First-principles data

Ge7Si (No. 215) by GGA-PBE => bulk modulus 62 GPa
Ta (Im-3m), +3% biaxial strain in the (001) plane, other dimensions held by optB88-vdW => basal-plane ρλ 4.506 10⁻¹⁶ Ω m², (ρλ)_c 4.215 10⁻¹⁶ Ω m², energy difference ΔE with respect to the unstrained lattice 42.10 meV atom⁻¹, ⟨σ∥⟩ (tension positive) 11.25 GPa
sodium yttrium sulfide (No. 166) by GGA-PBEsol => G_VRH 31.83 GPa, isotropic Young's modulus in the Voigt–Reuss–Hill (VRH) scheme 78.41 GPa, second-order elastic constant C11 111.3 GPa, second-order elastic constant C12 29.14 GPa, second-order elastic constant C13 25.23 GPa
BGaPSb (No. 156), +3% biaxial strain in (0001), no Poisson relaxation by GLLB-SC => hole effective mass mh* harmonically averaged over directions 0.213 m_e
rock-salt barium sulfide by PBEsol+D3(BJ) => cell volume per atom 30.9 Å³ per atom [measured: volume 32.58 Å³/atom (diffraction)]
tetragonal germanium dioxide, (001) in-plane biaxial strain of +1% by GW (G₀W₀@PBE) => calculated Eg (direct) 3.573 eV [measured: unstrained GeO2 (rutile, P42/mnm): band gap 4.6 eV (single crystal, spectroscopic ellipsometry)]
MoZr3N4 (P-6m2) by r2SCAN meta-GGA => near-Fermi-level density of states (DOS, window half-width ≈ 0.2 eV) 0.507 states/eV per atom, G_VRH 128.5 GPa, isotropic Young's modulus in the Voigt–Reuss–Hill (VRH) scheme 333.2 GPa, second-order elastic constant C11 467.5 GPa, second-order elastic constant C12 174.6 GPa, second-order elastic constant C13 170.2 GPa
B2 RuSc, (001) in-plane biaxial strain of -1% by r2SCAN meta-GGA (remark: without LO-TO splitting) => highest optical phonon frequency at Γ 219 cm-1
Li4N3PZn4 (No. 215) by LAK => electron band mass 0.13 m_e
CCaP2 (No. 166) by GGA-PBEsol => calculated Eg (direct) 0.691 eV
matlockite-type BaFI (P4/nmm) by r2SCAN meta-GGA => cell volume per atom 29.2 Å³ per atom [measured: volume 28.74 Å³/atom (diffraction)]
rock-salt ScS (Fm-3m), at 4 GPa by DFT-LDA => near-Fermi-level density of states (DOS, window half-width ≈ 0.2 eV) 0.459 states/eV per atom, average electron speed at the Fermi level 8.090 10⁵ m/s
2H-tin disulfide (No. 164), (0001) in-plane biaxial strain of +1% by PBE+D3(BJ) => bulk modulus 34 GPa [measured: SnS2 (berndtite, P-3m1): bulk modulus 29 GPa (single crystal, linear P-V fit to 5 GPa, static compression)]
VMoN2 (P-6m2) by GGA-PBEsol => cell volume per atom 9.1 Å³ per atom
aluminum antimonide (No. 216), under 0.5 GPa by GGA-PBEsol => unit-cell edge length a 6.137 Å, density ρ 4.275 g cm⁻³, avg. NN distance rNN 2.657 Å, shortest Al–neighbor distance in the first coordination shell 2.657 Å, longest Al–neighbour distance in the first coordination sphere 2.657 Å, dilatation ΔV/V -0.897 % [measured: AlSb (cubic, F-43m) at ambient pressure: density 4.26 g/cm³ (298 K); AlSb (zincblende, F-43m) at ambient pressure: a = 6.136 Å (298 K)]
3C-silicon carbide (No. 216), uniaxially strained by +4.5% along [111] by GW (G₀W₀@PBE) => calculated Eg (direct) 5.226 eV [measured: unstrained SiC (3C, F-43m): smallest direct gap 6.0 eV (298 K)]